DFT results

crystal; symmetry; system; method; remark; result; experiment
Ag2AlGaS4; I-4; -; SevenNet-l3i5 (machine-learned potential); -; "transverse sound velocity v_t of the polycrystalline aggregate 2.070 km/s; θ_D from elastic constants 248.1 K"; -
Sr₂GeN₂F₂; P-3m1; -; PBEsol; doubtful; directionally averaged hole effective mass (harmonic mean) 3.790 m0; -
wurtzite AlAs; -; -; GFN1-xTB (tight binding); -; average volume per atom 22 Å³ per atom; AlAs (F-43m): volume = 22.67 Å³/atom (diffraction)
RbAgZnS₂; C2/c; on the lattice of RbNaZnS2; BEEF-vdW; -; calculated E_gap 1.1 eV; unstrained RbAgZnS2 (alloy, I4/mmm): band gap = 2.05 eV (UV-vis diffuse reflectance)
TiWN; Imma; -; PBEsol; -; formation energy -0.9 eV/atom; -
AlGa₂PAs₂; I-4m2; +2% uniaxial strain along [100]; SevenNet-l3i5 (machine-learned potential); -; average volume per atom 23 Å³ per atom; -
AlB2N3; Imm2; at 6 GPa; PBEsol; -; average volume per atom 7 Å³ per atom; -
InSnSb; F-43m; on the lattice of InSnBi; PET-OMat-S (machine-learned potential); -; lowest ω_opt(Γ) (< 0 if imaginary) 51.46 cm⁻¹; -
AlLaZnIn2; I4mm; -; SevenNet-0 (machine-learned potential); -; average volume per atom 24 Å³ per atom; -
Pt₂MgGa; P4/mmm; -; r²SCAN; -; "in-plane ρλ product 13.41 10⁻¹⁶ Ω m²; ρλ figure of merit for c-axis transport 12.30 10⁻¹⁶ Ω m²"; -
CaIn₂O₄; Cmcm; -; PBEsol; without LO-TO splitting; highest Γ-point phonon frequency 611 cm⁻¹; -
MgRuCuSn; F-43m; -; r2SCAN+rVV10; -; average volume per atom 15 Å³ per atom; -
HfZr₃Se₆Te₂; P3m1; +0.75% biaxial strain in the (0001) plane; rev-vdW-DF2; -; mean density of states in a window of roughly ±0.4 eV centred on E_F 0.239 states/eV per atom; -
Na₂CuSbS₄; I-42m; -; PET-OMat-S (machine-learned potential); -; lowest ω_opt(Γ) (< 0 if imaginary) 63.57 cm⁻¹; -
Ba₄O₃; P-43m; +1.2% biaxial strain in the (111) plane; r²SCAN; -; calculated minimum direct energy gap 0.521 eV; -
NaCuHgHfSSe₃; P1; -; r²SCAN; -; "D_calc 5.787 g/cm^3; average nearest-neighbor distance ⟨d_NN⟩ 2.451 angstrom; unit-cell edge length a 5.941 angstrom; b lattice parameter 6.026 angstrom; lattice constant c 7.175 angstrom; average Hf-site bond length (4 nearest neighbors) 2.494 angstrom"; -